{"compound": "CsTlTeS2", "space_group": "Cc", "method": "DD-RSH-CAM with spin-orbit coupling", "computed band gap [eV]": 2.19}
{"compound": "2H epsilon-gallium selenide", "experiment": "band gap 2.01 eV (hexagonal layered, 300 K, photoluminescence)", "method": "DD-RSH-CAM with spin-orbit coupling", "computed band gap [eV]": 2.23}